CoPtPd2 in Pmmm; DFT (PBEsol); net magnetic moment μ: 0.75 μB per atom
UAgAl in P6$_{3}$/mmc; r2SCAN meta-GGA; net magnetic moment μ: 1.07 μB per atom
LaCoNb$_{2}$O$_{7}$Br in P4/mmm, -1.5% biaxial strain in the (001) plane; DFT (PBEsol); net magnetic moment μ: 0.25 μB per atom
MnAu$_{3}$ in Pm$\bar{3}$m; r2SCAN meta-GGA (remark: not the ground state); net magnetic moment μ: 1.18 μB per atom
Sr$_{2}$FeTaO$_{6}$ in P4/mmm, +1% biaxial strain in the (001) plane; rev-vdW-DF2+U; net magnetic moment μ: 0.50 μB per atom
Fe$_{14}$AlPb in Cmmm, on the lattice of Fe14AlGe; WC; net magnetic moment μ: 1.66 μB per atom
CrPt$_{4}$Ni$_{3}$ in I4/mmm, -3.6% uniaxial strain along [001], other dimensions held; DFT-LDA; net magnetic moment μ: 0.12 μB per atom
BaFePtO$_{6}$ in P$\bar{3}$1c, spins ferromagnetic; r2SCAN-L; net magnetic moment μ: 0.24 μB per atom
CaCoS$_{2}$O$_{8}$ in C2/m, +1% uniaxial strain along [100]; r2SCAN meta-GGA; net magnetic moment μ: 0.25 μB per atom
TaMnPd$_{6}$ in P4/mmm, at 15 GPa; DFT-LDA; net magnetic moment μ: 0.55 μB per atom
VIr in Pm$\bar{3}$m; DFT (PBEsol); net magnetic moment μ: 0.79 μB per atom
PtFe$_{15}$ in Pm$\bar{3}$m; AM05; net magnetic moment μ: 2.28 μB per atom
Sc$_{4}$WMn$_{5}$ in P4/mmm; r2SCAN meta-GGA (remark: doubtful); net magnetic moment μ: 1.38 μB per atom
Sr$_{3}$NbFe$_{2}$Se$_{9}$ in P$\bar{3}$m1; r2SCAN meta-GGA; net magnetic moment μ: 0.56 μB per atom
Y$_{2}$CrAlO$_{6}$ in P4/mmm; mTASK (remark: not the ground state); net magnetic moment μ: 0.30 μB per atom
Ru$_{2}$Ni$_{3}$Ag$_{3}$ in Pmm2; HSE12; net magnetic moment μ: 0.88 μB per atom
inverse Heusler Mn2CoGe in F-43m, -2.25% biaxial strain in the (001) plane; DFT-LDA; net magnetic moment μ: 0.75 μB per atom; vs lab value: unstrained Mn2CoGe (F-43m): saturation moment per atom 0.7475 μB (polycrystal, 5 K, SQUID)
EuMgSb in I4/mmm; r2SCAN meta-GGA; net magnetic moment μ: 2.35 μB per atom
TiCu$_{2}$Al in P4/mmm; v2-sregTM; net magnetic moment μ: 0.21 μB per atom
K2MnF5 in P4/mmm; SOGGA11 (remark: not the ground state); net magnetic moment μ: 0.50 μB per atom
IrCo3Ag in R3m; DFT (PBEsol); net magnetic moment μ: 1.02 μB per atom
Pt$_{4}$PdCo$_{7}$ in P$\bar{1}$; DFT (PBEsol); net magnetic moment μ: 1.17 μB per atom
CaVO$_{2}$H in P4/mmm; DFT (PBEsol); net magnetic moment μ: 0.00 μB per atom
TiFe$_{2}$Ga in Fm$\bar{3}$m, +1.5% biaxial strain in the (001) plane; r2SCAN meta-GGA (remark: doubtful); net magnetic moment μ: 0.92 μB per atom
Ru13Sn3 in Pm-3m; OFR2; net magnetic moment μ: 0.68 μB per atom
Mn3Sn in P63/mmc; HSE12s; net magnetic moment μ: 2.87 μB per atom
Fe$_{5}$Ni$_{4}$Si$_{3}$ in C2/m; r2SCAN meta-GGA; net magnetic moment μ: 1.01 μB per atom
Mn$_{4}$SnSe$_{8}$ in R$\bar{3}$m, spins ferromagnetic; rMS-RPBEl; net magnetic moment μ: 1.08 μB per atom
Ba$_{4}$TiRuO$_{8}$ in Cmmm; HSE06 hybrid DFT; net magnetic moment μ: 0.14 μB per atom
KVHFBr$_{2}$ in Pmmm, on the lattice of KVHFCl2; DFT (PBEsol); net magnetic moment μ: 0.33 μB per atom
MgMn2GeO6 in R3; HSE06 hybrid DFT; net magnetic moment μ: 0.20 μB per atom
Mn8CoNi3Al4 in P-43m, +1.6% uniaxial strain along [110]; r2SCAN meta-GGA (remark: doubtful: the cells may be in different spin or electronic states, so their differences needn't come from the stated change); net magnetic moment μ: 1.78 μB per atom